DFT (r2SCAN) gives HfW2O8 (C2/c) (gap: HSE06, wavelength: 589, thickness: 500) a calculated Kane energy at the minimum direct band gap of 0.00 eV.
DFT (r2SCAN) gives a (110) slab of koutekite (Cu₅As₂) a vacuum work function of 5.05 eV.
an optimally tuned hybrid (PBE-based, with a spin-orbit correction) predicts that LiGaO2 (Pna21) has a calculated smallest vertical gap minus fundamental gap at the optimally tuned hybrid level of 0.00 eV.
r2SCAN+rVV10 gives TlBiS₂ (thallium bismuth sulfide) (R3̄m) a density of 7.41 g/cm^3, a signed distance to the hull of all other phases (positive above) of -21 meV/atom and a cohesion energy of 3.26 eV atom⁻¹.
r2SCAN+rVV10 predicts that 1T-titanium ditelluride (P3̄m1) has a shear modulus G of 20 GPa and an elastic modulus (E) of 50 GPa.
DFT (r2SCAN) gives LiAs (lithium monoarsenide) (P2₁/c) an ε∞ (r2SCAN) of 11.86.
As measured, HgS (F-43m) has a formation enthalpy of -46.7 kJ/mol, or -0.242 eV/atom (298.15 K, critically selected value). r2SCAN+rVV10 gives zinc-blende mercury sulfide a ΔEf of -0.20 eV atom⁻¹.
r2SCAN+rVV10 gives Zr₄NbTe₄ (I4/m) a net magnetic moment μ of 0.00 μ_B/atom.